DFT results

CaIrO3-type magnesium metasilicate
functional: SevenNet-l3i5 (machine-learned potential)
cell volume per atom: 8.3 Å³ per atom
experiment: MgSiO3 (Pbca): volume = 10.39 Å³/atom (diffraction)